DFT results

TiIr4Al5 (P4/mmm) / GGA-PBEsol (remark: without LO-TO splitting) / maximum zone-center phonon frequency (no LO-TO splitting): 444 1/cm
wurtzite GaN, +3% shear, axes [0001] and [1-100] / r²SCAN (remark: without LO-TO splitting) / maximum zone-center phonon frequency (no LO-TO splitting): 696 1/cm; vs experimental value: unstrained GaN (P63mc): highest zone-centre phonon = 692 cm⁻¹ (300 K, inelastic x-ray scattering)
Mo2W2Si7Ge (I4mm) / r²SCAN (remark: without LO-TO splitting) / maximum zone-center phonon frequency (no LO-TO splitting): 438 1/cm
half-Heusler PtTiGe (F-43m), -0.75% uniaxial strain parallel to [110] / r²SCAN (remark: without LO-TO splitting) / maximum zone-center phonon frequency (no LO-TO splitting): 252 1/cm
PtV (P4/mmm) / WC (remark: without LO-TO splitting) / maximum zone-center phonon frequency (no LO-TO splitting): 223 1/cm
α-V2Zn2O7, (001)-plane biaxial strain: +1% / r²SCAN (remark: without LO-TO splitting) / maximum zone-center phonon frequency (no LO-TO splitting): 976 1/cm
Li3PSe4 (P-43m) / HSE (remark: without LO-TO splitting) / maximum zone-center phonon frequency (no LO-TO splitting): 479 1/cm
Be2LiKP2 (P-3m1) / GGA-PBEsol (remark: without LO-TO splitting) / maximum zone-center phonon frequency (no LO-TO splitting): 645 1/cm
TaPt3 (Pm-3m) / PET-OMat-S (machine-learned potential) (remark: without LO-TO splitting) / maximum zone-center phonon frequency (no LO-TO splitting): 158 1/cm
ZrMoSe3Te (P3m1), at 2 GPa / r2SCAN+rVV10 (remark: without LO-TO splitting) / maximum zone-center phonon frequency (no LO-TO splitting): 333 1/cm
Al3InSb2As2 (Cm), (010)-plane biaxial strain: +1.6% / GGA-PBEsol (remark: without LO-TO splitting) / maximum zone-center phonon frequency (no LO-TO splitting): 337 1/cm
Al3GaInP5 (Imm2), (001)-plane biaxial strain: +0.5% / r²SCAN (remark: without LO-TO splitting) / maximum zone-center phonon frequency (no LO-TO splitting): 466 1/cm
Hg3ZnSeTe3 (R3m) / GGA-PBEsol (remark: without LO-TO splitting) / maximum zone-center phonon frequency (no LO-TO splitting): 191 1/cm
ZrHf2S2Se4 (C2/m), (001)-plane biaxial strain: -1% / rVV10 (remark: without LO-TO splitting) / maximum zone-center phonon frequency (no LO-TO splitting): 297 1/cm
Mg6SeTe5 (R3), +3% (10-10) biaxial strain, out-of-plane dimension fixed / PET-OMat-S (machine-learned potential) (remark: without LO-TO splitting) / maximum zone-center phonon frequency (no LO-TO splitting): 247 1/cm
Ba2Pd2SiGe5 (Amm2), +1.2% shear strain between [010] and [100] / SevenNet-0 (machine-learned potential) (remark: without LO-TO splitting) / maximum zone-center phonon frequency (no LO-TO splitting): 296 1/cm